Calculated properties

At the PBEsol+DMFT level, the (1 0 0) surface plane of Nb2Fe in I4/mmm (4.7 Å thick film) shows a calculated band gap of 0.00 eV.

According to HSE, the (1 1 0) surface plane of Mg2NF in I4_1/amd (7.4 Å thick film) has a calculated band gap of 1.73 eV.

At the HSE level, the (0 0 1) surface plane of TiV2Si6 in C222 (12.8 Å thick film) shows a calculated band gap of 0.00 eV.

At the r²SCAN-L level, CdHg6SeTe2S4 in Cm shows a calculated band gap of 0.00 eV.

According to r²SCAN+SOC, the (100) surface of MoPt4 in I4/m (9.3 Å film) has a calculated band gap of 0.00 eV.

According to HISS+SOC, TiGa2F8 in C2/m has a calculated band gap of 3.93 eV.

According to WC, AgLiCdSiSe2S2 in P1 has a calculated band gap of 1.27 eV.

According to HSE, the (11-20) surface plane of MnCo3 in P-6m2 (4.9 Å thick film) has a calculated band gap of 0.00 eV.

At the HSE level, the (100) surface of Pd8AuIn2 in C2/m (13.4 Å film) shows a calculated band gap of 0.00 eV.

According to r²SCAN, NbAsTe in C2/m has a calculated band gap of 0.00 eV.

At the r²SCAN level, the (1 0 0) surface plane of Fe2Pt2Ni3 in C2/m (8.1 Å thick film) shows a calculated band gap of 0.00 eV.

According to HSE, the (0 0 1) surface plane of Zr2Zn3 in Cmcm (8.4 Å thick film) has a calculated band gap of 0.00 eV.

Experimentally, MgZn2O3 (alloy, P63mc) has a band gap of 3.99 eV (film, optical transmission). At the HISS level, the (0 1 0) surface plane of MgZn2O3 in Cc (9.6 Å thick film) shows a calculated band gap of 4.28 eV.

At the GGA-PBEsol level, the (010) surface of CoCrAs2 in Pmn21 (10.7 Å film) shows a calculated band gap of 0.00 eV.

At the HSE level, the (1 1 0) surface plane of ordered AgCl0.5Br0.5 in I-42d (4.2 Å thick film) shows a calculated band gap of 3.48 eV.

At the HSEsol level, the (11-20) surface plane of Nb4AuSiC2 in P-6m2 (7.9 Å thick film) shows a calculated band gap of 0.00 eV.